Simulation summary

| Formula | Symmetry | Case | Functional | Remark | Result | observed |
|---|---|---|---|---|---|---|
| TiZrS4 | P-4m2, no. 115 | external pressure of 6 GPa | PET-OMat-S (machine-learned potential) | - | volume 18.5 Å³ per atom | - |
| Al3Cu3Ru2 | P-6m2, no. 187 | - | SevenNet-l3i5 (machine-learned potential) | - | volume 14.7 Å³ per atom | - |
| CuPt-ordered InGaAs2 | R3m | -1.5% biaxial strain in the (0001) plane, other dimensions held | PBE | - | strain energy Es 5.119 meV/atom; mean biaxial stress (tension positive) -2.066 GPa | - |
| SnAg2Cu | Fm-3m, no. 225 | - | PBEsol | - | E_f 0.08 eV atom⁻¹ | - |
| SnCs2GeBr6 | P4/m, no. 83 | - | r2SCAN | - | computed electronic band gap 0.43 eV | SnCs2GeBr6 (alloy, Pm-3m): band gap = 1.9 eV (diffuse reflectance) |
| GeSiO4 | Cc | +2% biaxial strain in the (100) plane | revTPSS | doubtful | reciprocal of the direction-averaged inverse hole effective mass 4.131 m₀ | - |
| Ga3InS4 | P3m1, no. 156 | - | PBE+D3(BJ) | - | E_f -0.67 eV atom⁻¹ | - |
| CuGeO2 | Cmc21 | - | rev-vdW-DF2 | - | E_f -0.93 eV atom⁻¹ | - |
| hexagonal-diamond Ge | P63/mmc, no. 194 | under biaxial strain of +2.4% in the (10-10) plane | optB86b-vdW | doubtful: it includes the strain energy of another functional's geometry | strain energy Es 5.371 meV/atom | - |
| CrCl3 | - | 2D sheet, fixed CrBr3 cell | HSEsol | - | net magnetic moment μ 0.75 μB per atom | - |
| WHfC2 | R-3m, no. 166 | - | MACE-MPA-0 (machine-learned potential) | - | lowest ω_opt(Γ) (< 0 if imaginary) 70.16 cm-1 | - |
| Sn5C3 | P-43m | - | MACE-MPA-0 (machine-learned potential) | - | volume 20.4 Å³ per atom | - |